Task: estimate the GGA-PBE result for monoclinic SnSi₃O₈ (space group C2).
Answer: E_f -2.24 eV per atom

Task: estimate the GGA-PBE result for tetragonal Mn2Sb (space group P4/nmm) (+3% uniaxial strain along [001]).
Answer: a-axis length 3.881 angstrom, cell parameter along the c axis 6.657 angstrom, mass density 7.673 g/cm3, mean nearest-neighbor separation 2.688 angstrom, smallest first-neighbour distance of antimony 2.750 angstrom and longest center-to-vertex distance in the Sb coordination polyhedron 2.843 angstrom
When unstrained Mn2Sb (tetragonal Cu2Sb-type, P4/nmm) is measured, a = 4.077, c = 6.543 Å (powder, 300 K, XRD Rietveld refinement). When unstrained Mn2Sb (tetragonal, P4/nmm) is measured, the density is 6.99 g/cm³.